Calculated properties

- monoclinic ordered Ba0.5Sr0.5Bi2O6 (space group P2/m, no. 10): PBEsol mean distance from the Bi site to its 6 nearest neighbours 2.118 Å
- monoclinic O4SeV (space group P21/c, no. 14), treated as non-magnetic: PBE (remark: doubtful: it includes the strain energy of another functional's geometry) energy relative to the ferromagnetic start 197.5 meV per V atom
- hexagonal LaNi3Pb2 (space group P6/mmm, no. 191): PET-OMat-S (machine-learned potential) elastic constant C44 32.76 GPa
- AuCu2Sn3 (space group Cm): MACE-MPA-0 (machine-learned potential) volume 21.0 Å³ per atom
- SSeW, two-dimensional crystal, in-plane strain: -1.5%, biaxial: CHGNet 0.3.0 (machine-learned potential) (remark: without LO-TO splitting) top optical phonon 395 cm⁻¹
- orthorhombic ordered WGe0.5Si0.5O4 (space group Cmm2, no. 35): SevenNet-l3i5 (machine-learned potential) lowest optical phonon at the zone centre (negative if imaginary) 129.3 cm⁻¹
- cobalt(II) chloride, two-dimensional crystal: RPBE (remark: without LO-TO splitting) top optical phonon 235 cm⁻¹
- rhombohedral ordered YSc0.5In0.5N2 (space group R3m, no. 160), shear strain of +1.5% between the [1-100] and [0001] directions: SevenNet-0+D3(BJ) (machine-learned potential) energy relative to the unstrained cell 0.714 meV/atom, shear stress 1.158 GPa
- trigonal copper indium oxide (space group P3m1, no. 156): PBE+D3(BJ) calculated band gap 0.00 eV
- tetragonal ordered In0.2Ga0.8P (space group I-4m2, no. 119): PET-OMAD-S+D3(BJ) (machine-learned potential) bulk modulus 81 GPa
- tetragonal ordered ZnTe0.5Se0.5 (space group P-4m2, no. 115), -1% biaxial strain parallel to (100): PET-MAD-S 1.6 (machine-learned potential) volume 25.2 Å³ per atom
- orthorhombic Co2NiPt (space group Cmmm, no. 65), -0.75% [001] uniaxial strain: PET-OMat-S (machine-learned potential) energy relative to the unstrained cell 0.635 meV/atom, uniaxial stress, positive in tension -2.305 GPa
- tetragonal ordered Hf0.5Zr0.5O2 (space group P-4m2, no. 115), +2.4% [001] uniaxial strain: PBEsol static permittivity 72.0 [experiment: Hf0.5Zr0.5O2 (alloy, Pca21): static permittivity 36 (10 nm film, 1 kHz, zero bias, oxygen-rich (10 s ozone dose), ferroelectric, small-signal capacitance)]
- tetragonal Pd6ScTa (space group P4/mmm, no. 123), uniaxially strained by +3% along [110], zero transverse strain: PBEsol mean distance to the nearest neighbour 2.755 Å, shortest distance from Ta to its first shell of neighbours 2.750 Å, longest distance from Ta to its first shell of neighbours 2.855 Å
- IrCu5 (space group C2/m), on the lattice of NiCu5: PBEsol density of states within about 0.2 eV of the Fermi level 0.535 states/eV per atom
- orthorhombic rubidium tetrachlorocuprate (space group Cmce, no. 64): vdW-DF-cx net moment 0.13 μB per atom
- In2AlSbAs2 (space group Cm): PBE density 4.958 g/cm³, mean distance to the nearest neighbour 2.594 Å, lattice constant a 14.48 Å, lattice constant b 4.358 Å, lattice constant c 6.181 Å, β of the conventional cell 114.9 °
- trigonal BrMg2P (space group P3m1, no. 156): LDA (remark: doubtful) hole mass (harmonic mean over directions) 0.380 m_e
- hexagonal lead(II) bromide (space group P63mc, no. 186): HSEsol calculated band gap 3.29 eV [experiment: PbBr2 (Pnma): band gap 4.1 eV (8 K, two-photon excitation spectroscopy)]
- wurtzite BeO (space group P63mc), +2.4% biaxial strain in the (0001) plane: PBE volume 7.3 Å³ per atom [experiment: unstrained BeO (P63mc): volume 6.90 Å³/atom (diffraction)]
- cubic Cs3AlF6 (space group Fm-3m), -1% uniaxial strain along [111]: PBEsol mean electron mass 0.43 electron masses
- CrFeCo3Cu3 (space group P-4m2): LDA calculated band gap 0.00 eV
- monoclinic AgBaCoF6 (space group Cc, no. 9): PBE+U volume 17.5 Å³ per atom
- cubic O6S2Zr (space group Pa-3, no. 205): PBE density 2.737 g/cm³, mean distance to the nearest neighbour 1.613 Å, lattice constant a 8.481 Å, mean distance from the Zr site to its 6 nearest neighbours 2.093 Å
- monoclinic ordered Sn0.0625Si0.4375Ge0.5 (space group Pm, no. 6): PBE (remark: doubtful) mean electron mass 0.25 electron masses
- orthorhombic AlN3ScY (space group Imm2, no. 44), +1.2% [001] uniaxial strain: PBE calculated band gap 0.47 eV
- cubic HfKLaNbO6 (space group F-43m, no. 216): LDA density of states within about 0.2 eV of the Fermi level 0.259 states/eV per atom
- Sc2Ge2Te5 (space group P-3m1), +1.6% biaxial strain in the (10-10) plane, other dimensions held: rev-vdW-DF2 energy relative to the unstrained cell 3.329 meV/atom, mean in-plane stress, positive in tension 1.141 GPa
- monoclinic ordered Ta0.5Nb0.5Al2 (space group P2, no. 3): PBEsol energy of formation -0.17 eV per atom
- rhombohedral MoN3W2 (space group R3, no. 146), +0.8% biaxial strain parallel to (0001): PET-MAD-S 1.6 (machine-learned potential) energy relative to the unstrained cell 1.069 meV/atom, mean in-plane stress, positive in tension 1.939 GPa
- NaInS2 (space group R-3m): MACE-MPA-0 (machine-learned potential) lowest optical phonon at the zone centre (negative if imaginary) 124.2 cm⁻¹
- orthorhombic Ba3O9Ti2Zr (space group Cmmm, no. 65), -2.4% (001) biaxial strain, out-of-plane dimension fixed: PBE energy relative to the unstrained cell 21.05 meV/atom, mean in-plane stress, positive in tension -10.55 GPa